Crystal	Space group	Case	Theory	Remark	Result	experimental value
Ni5Sn	No. 12	-	r²SCAN	-	bulk modulus 188 GPa	-
Zr2O	No. 162	-	r²SCAN	-	net magnetic moment 0.0 μB per atom	-
chalcopyrite copper aluminium ditelluride (110) surface	-	-	the study of adsorption in HSE06 (starting from r2SCAN's structures)	-	adsorption energy of CO by HSE06 -0.49 eV	-
La4TcSi5O18	No. 1	-	r²SCAN	-	formation energy -3.1 eV per atom	-
MgMnO3	R-3	-	HSE06 (on a learned potential's structures, which DFT didn't relax again where its forces were small, with any size correction from that potential's own relaxations, and in HSE06's lattice)	-	migration barrier for interstitial Cu along the easiest path, by HSE06 2.459 eV	-
Ti2AgBe2 (310) surface	No. 127	-	r²SCAN	-	surface energy 2.4 J/m²	-
alpha-tricadmium tellurate	-	-	HSE	-	computed band gap 2.4 eV	-
Al2Si2O7	No. 15	-	HSE	-	computed band gap 7.2 eV	-
SrYScTe4 (111) surface	No. 10	-	r²SCAN	-	surface energy 0.3 J/m²	-
AsSe2	No. 12	-	the RPA on parting layers (on PBEsol's orbitals, with r2SCAN+D4's spacing and relaxation)	-	exfoliation energy by the RPA 19.7 meV/Å²	-
Rh6AuIn5	No. 65	-	r²SCAN	-	density 11.80 g/cm³; energy above competing phases -12 meV/atom; cohesive energy 4.45 eV/atom; states at Fermi level 0.19 per eV per atom	-
InAsTe3	P21/m	-	r2SCAN+rVV10	-	bulk modulus 32 GPa	-
InNbTeO5(TeO3)	No. 29	(001) surface plane	r2SCAN+rVV10	may be polar	surface energy 1.2 J/m²	-
RbClF	No. 139	-	PBE0	-	formation energy -1.9 eV per atom	-
In2TeSe4	No. 1	non-spin-polarized	r²SCAN	-	density 5.04 g/cm³; cohesive energy 2.88 eV/atom	-
Ba8Sr7Bi8In8ZrO48 (11-1) surface	No. 1	-	r²SCAN	-	surface energy 1.1 J/m²	-
BaAg3Zn2 (11-22) surface	No. 191	-	r2SCAN+rVV10	-	work function 3.3 eV	-
Sr2MgZr3O9	P4/mmm	-	r2SCAN+rVV10	-	volume 14 Å³ per atom	-
HfCoZn	No. 63	-	r²SCAN	-	shear modulus 77 GPa; Young's modulus 199 GPa	-
zinc orthogermanate	No. 62	-	HSE06 with spin-orbit coupling where it matters, at 300 K	-	density-of-states mass of the electrons in HSE06 0.33 mₑ	-
Hf2TlC MAX phase (10-12) surface	-	-	r²SCAN	-	surface energy 2.0 J/m²	-
BaSnF4	P4/nmm	(001) surface	r2SCAN+rVV10	-	semilocal electron affinity 2.03 eV; semilocal ionisation energy 5.83 eV	-
GaAl2Te3	C2/m	-	r²SCAN	-	density 4.27 g/cm³; energy above competing phases -1 meV/atom; cohesive energy 3.28 eV/atom	-
Hg3TeSe2	Cc	-	r2SCAN+rVV10	-	shear modulus 13 GPa; Young's modulus 35 GPa	-
Be8PbSn7As12P4 (021) surface	No. 1	-	r²SCAN	-	surface energy 0.9 J/m²	-
ThFe3Al2	No. 191	-	r²SCAN	-	net magnetic moment 0.0 μB per atom	-
RuIn15Sb8P8	C2	-	r2SCAN+rVV10	-	shear modulus 24 GPa; Young's modulus 62 GPa	-
KC3O4N3	No. 11	-	HSE	-	computed band gap 4.2 eV	-
TaMoN (001) surface	No. 129	-	RPBE	on (001), next to N and Ta	barrier to splitting gaseous H2 in RPBE 0.80 eV; transition-state energy for splitting H2 in RPBE 0.80 eV; energy of H2's fragments side by side in RPBE 0.66 eV	-
Pb8Ti15GeO48	Cm	-	B3LYP	-	net magnetic moment 0.0 μB per atom	-
lanthanum orthotantalate	No. 61	-	HSEsol	-	volume 14 Å³ per atom	volume 13.66 Å³/atom (diffraction)
MgZrN2	I41/amd	anion: N	r²SCAN	-	energy of hydrolysis to NH3 -1.71 eV per H₂O	-